ZnPbS2 [Cm], +1.5% biaxial strain in the (010) plane by PBEsol => theoretical band-gap energy 0.98 eV
trigonal Se [P3221], -1% biaxial strain in the (11-20) plane by LDA => theoretical band-gap energy 0.43 eV [experiment: unstrained Se (P3121): band gap 1.86 eV]
YbNaS2 [R-3m], -2% uniaxial strain along [0001] by HSE06 (remark: 4f levels left out) => theoretical band-gap energy 3.31 eV [experiment: unstrained YbNaS2 (R-3m): band gap 2.7 eV (optical absorption)]
ZnPbI4 [P3m1] by PBE0@PBE => theoretical band-gap energy 2.70 eV
FeRuCe2Si2 [P-4m2] by LDA => theoretical band-gap energy 0.00 eV
BiLiCs2Br6 [Fm-3m], +1% uniaxial strain along [111], other dimensions held by PBE0@PBE => theoretical band-gap energy 4.38 eV
Ca4GeN4 [P21/c], -3% biaxial strain in the (010) plane by r2SCAN+D3(BJ)-ATM => theoretical band-gap energy 1.89 eV
ordered MgSn0.5Si0.5O3 [R3], +2.4% uniaxial strain along [0001] by PBEsol => theoretical band-gap energy 3.23 eV
ordered Sn0.4Ge0.2Si0.4 [Imm2], +2.4% uniaxial strain along [100], other dimensions held by r²SCAN => theoretical band-gap energy 0.00 eV
ordered W0.25Mo0.75Te2 [Pmm2] by GW (G0W0 from PBE) => theoretical band-gap energy 0.97 eV
Mo3Se4Te2, ultrathin sheet by LDA => theoretical band-gap energy 0.00 eV
periclase (MgO), -2.4% biaxial strain in the (111) plane by PBE => theoretical band-gap energy 4.78 eV [experiment: unstrained MgO (Fm-3m): band gap 7.67 eV (ground-state structure, not zinc-blende; at Γ)]
ordered Ta0.5Nb0.5C [P-3m1] by r²SCAN => theoretical band-gap energy 0.00 eV
WO3 [Pm-3m] by HSE06 => theoretical band-gap energy 1.64 eV [experiment: WO3 (P21/c): band gap 2.8 eV (n-type)]
Ga2CS [P3m1], +3.6% biaxial strain in the (10-10) plane by GW (G0W0 from PBE) => theoretical band-gap energy 1.59 eV
Al2Ga4P5Sb [Cm], +0.8% biaxial strain in the (010) plane by vdW-DF-C09 => theoretical band-gap energy 0.54 eV